According to r2SCAN, quasi-harmonic to first order, LiMg7B16 (P6/mmm) has an average linear CTE at room temperature (r2SCAN) of 9.3 ppm/K, a mean αL (r²SCAN, 300–1000 K) of 12.0 ppm/K, an average Grüneisen parameter at room temperature (r2SCAN) of 1.33 and an isochoric temperature derivative of pressure at room temperature from r2SCAN of 3.80 MPa/K.

According to PBEsol, Ba3Ge4 (P42/mnm) has a mass density of 5.61 g/cm³ and a ΔE vs. competing phases of 3 meV/atom.

At the r2SCAN level, the (001) surface of Fe5Ni3 (P4/mmm) shows a surface energy γ of 2.43 J/m2.

According to HSE06 with spin-orbit coupling, LiWO2 (P-1) has a theoretical bandgap energy of 1.42 eV.

According to r2SCAN, KVO3·H2O (Pnma) has an enthalpy of formation of -1.97 eV atom⁻¹.

At the r2SCAN level, the (01-18) surface of Fe9Zn (R-3m) shows a work function Φ of 3.78 eV.

According to r2SCAN, the (11-26) surface of Ti2MnCo3 (R-3m) has a work function Φ of 4.10 eV.

According to r2SCAN+U+rVV10, MgV2F12 (P-3) has an elastic shear modulus of 16 GPa and a Young's modulus of 39 GPa.

At the r2SCAN+rVV10 level, Sr7Mg5Cd12As16 (P-3m1) shows an atomic volume of 24.9 Å3/atom.

According to r2SCAN, the (01-1) surface of Ag8PbMg16CdGa6S32 (P1) (remark: may be polar) has a surface energy γ of 0.59 J/m2.

At the PBEsol level, Ni2InSn2Sb (R-3m) shows an incompressibility of 95 GPa.

According to derived from HSE06, and from the study of self-trapping (r2SCAN, with the carrier's self-interaction removed), with any spin-orbit correction, Rb8Al8O15(O2) (P1) has a theoretical conduction band minimum relative to the small hole polaron level, with any spin-orbit correction to Eg of 2.70 eV.

According to r2SCAN, Ti2Os3Si (P63/mmc) has an atomic volume of 14.9 Å3/atom.

At the r2SCAN level, LaCuSe2 (P21/c) shows an atomic volume of 23.4 Å3/atom. Measurements on it find a volume of 23.06 Å³/atom (diffraction).

At the r2SCAN level, CaIn (I4/mmm) shows a net magnetization of 0.00 μB/atom.

According to r2SCAN+rVV10, NaSc3O5 (C2/m) has an atomic volume of 12.7 Å3/atom.